Within PET-OMAD-S (machine-learned potential), Ge5Si11 [Pm, No. 6] (-2% isotropic strain within the (010) plane) is found to have a cell volume per atom of 20.2 Å^3/atom.

ClHNa2 [R-3m, No. 166] was studied in PBEsol, where its compression modulus equals 23 GPa.

Within Stillinger-Weber (force field), wurtzite CdTe [P63mc] is found to have a lowest q = 0 optical phonon frequency ν_opt (minus sign if imaginary) of 53.28 1/cm.

CsLiPb2Br6 [P4/mmm] was studied in PBEsol, where its reciprocal of the direction-averaged inverse hole effective mass equals 0.152 m_e.

TaHfCN [P3m1] (on the lattice of TaNbCN) was studied in PET-OMat-S (machine-learned potential) (remark: without LO-TO splitting), where its ω_max(Γ) equals 657 1/cm.

Mo2N3W [C2/m, No. 12] (C2/m ordering, 50% unlike pairs) was studied in PET-MAD-S 1.6 (machine-learned potential), where its energy relative to the C2/m ordering with 33% unlike pairs equals 0.512 meV/atom.

As measured, Cu2NiSn (alloy, Fm-3m) has a formation enthalpy of -56.39 kJ/mol, or -0.1461 eV/atom (298 K, tin solution drop calorimetry). Cu2NiSn [Pmmn] was studied in SevenNet-0 (machine-learned potential), where its formation energy per atom equals -0.07 eV/atom.

Fe2Co [R32] (-0.75% biaxial strain in the (0001) plane) was studied in PBEsol, where its lattice strain perpendicular to the (0001) planes equals 0.400 %.